We ran DFT-HSE06 on Pb3Dy14S24 in #5 (remark: 4f levels left out) and found that its calculated lowest direct bandgap is 2.91 eV and its calculated energy gap including spin-orbit interaction is 2.76 eV. We ran DFT-HSE06 on La2CrO6 in #15 and found that its calculated lowest direct bandgap is 3.30 eV and its calculated energy gap including spin-orbit interaction is 3.29 eV. Measurements on it find a band gap of 2.39 eV (powder, diffuse reflectance absorption edge).